Calculated properties

Task: estimate the r2SCAN0 result for Ba₃P₃O₁₀Cl [#29] (at the r²SCAN equilibrium geometry).
Answer: computed E_gap 8.1 eV

As measured, NaMgF3 (Pnma) has a = 5.486, b = 7.666, c = 5.361 Å (293 K, powder X-ray diffraction, on the paper's own axes).
Task: estimate the LDA result for perovskite sodium magnesium trifluoride [#62].
Answer: cell length a 5.403 Å, b-axis length 7.497 Å and unit-cell edge length c 5.230 Å

Measurements on YAsO4 (I41/amd) find a volume of 12.40 Å³/atom (diffraction).
Q: What does r2SCAN+rVV10 give for chernovite (yttrium orthoarsenate)?
A: The volume per atom is 13 A^3/atom.

Q: What does AM05 give for alpha-niobium(IV) oxide [#88]?
A: The computed smallest direct gap is 0.54 eV.

In experiments on RhPb (P6/mmm), the volume is 20.61 Å³/atom (diffraction).
Q: What does HSEsol give for RhPb [P6/mmm]?
A: The volume per atom is 20 A^3/atom.

When NdFeO3 (Pnma) is measured, the optical gap is 2.06 eV (orthorhombic).
Task: estimate the HSE06 result for neodymium orthoferrite (NdFeO₃) (DFT+U geometry obtained with the r2SCAN functional) (remark: 4f levels left out).
Answer: computed E_gap 3.6 eV

Experiment gives CaGeO3 (triclinic, P-1) a formation enthalpy of -1285.3 kJ/mol (298 K).
Task: estimate the r2SCANh result for orthorhombic calcium metagermanate perovskite.
Answer: heat of formation -2.5 eV per atom

In the lab, KF (Fm-3m) shows a formation enthalpy of -562.4 kJ/mol, or -2.914 eV/atom (298 K).
Q: What does r2SCAN0 give for carobbiite (potassium fluoride)?
A: The heat of formation is -3.0 eV per atom.

Task: estimate the PBE0 result for EuBiW₂O₉ [#62].
Answer: spin magnetic moment of Eu 5.89 Bohr magnetons

Task: estimate the revPBE result for Ni₂TiAl [#225].
Answer: magnetic moment 0.0 μB per atom

In the lab, RhSb3 (Im-3) shows a volume of 24.59 Å³/atom (diffraction).
Task: estimate the AM05 result for RhSb3 [Im-3].
Answer: volume per atom 25 A^3/atom

In experiments on AlCl3 (C2/m), the volume is 22.09 Å³/atom (diffraction).
Q: What does BLYP give for aluminium trichloride (AlCl₃) [#12] (remark: it relaxed far from the starting structure)?
A: The volume per atom is 43 A^3/atom.

When NiPS3 (C2/m) is measured, the band gap is 1.8 eV (monoclinic layered, single crystal, spectroscopic ellipsometry).
Q: What does optB86b-vdW give for NiPS3 [C2/m]?
A: The computed smallest direct gap is 0.66 eV.

Measurements on As (amorphous) find a band gap of 1.18 eV (300 K).
Q: What does LDA give for gray arsenic?
A: The computed E_gap is 0.0 eV.

Q: What does PBE0 give for lead chloride phosphate (Pb₅(PO₄)₃Cl) [#176]?
A: The heat of formation is -1.9 eV per atom.

Measurements on ZnCO3 (R-3c) find a formation enthalpy of -192.9 kcal/mol (298 K).
Task: estimate the vdW-DF-cx result for calcite-type zinc(II) carbonate.
Answer: heat of formation -1.5 eV per atom

Q: What does DD-RSH-CAM with spin-orbit coupling give for sillenite-type bismuth silicon oxide (at the r²SCAN equilibrium geometry)?
A: The computed smallest direct gap is 4.18 eV.

Task: estimate the LAK result for hausmannite (manganomanganic oxide) (DFT+U geometry obtained with the r2SCAN functional).
Answer: computed smallest direct gap 1.31 eV

Q: What does HSE06 give for Ba₂GdInSe₅ [#36] (remark: in its own antiferromagnetic order)?
A: The magnetic moment is 0.0 μB per atom.

Measurements on CuInTe2 (I-42d) find a volume of 29.33 Å³/atom (diffraction).
Task: estimate the RPBE result for chalcopyrite copper indium ditelluride.
Answer: volume per atom 33 A^3/atom

Measurements on TiOCl (Pmmn) find a formation enthalpy of -761.5 kJ/mol (FeOCl type, 298 K).
Task: estimate the r2SCAN+D4 result for titanium(III) oxide chloride (TiOCl) [#59].
Answer: heat of formation -2.7 eV per atom

When RuO2 (P42/mnm) is measured, the formation enthalpy is -72.8 kcal/mol (298 K).
Task: estimate the PET-OMATPES (a learned potential that was trained on r2SCAN), at its own relaxed structure and not DFT's result for RuO2 [P42/mnm].
Answer: heat of formation -1.2 eV per atom

Q: What does HSE06, corrected for spin-orbit coupling give for Ba₂InSbSe₅ [#36]?
A: The computed smallest direct gap is 2.01 eV.

Q: What does CAM-B3LYP give for K₂CuGa₃Se₆ [#15] (cell and ions relaxed in r2SCAN+rVV10)?
A: The computed E_gap is 5.0 eV.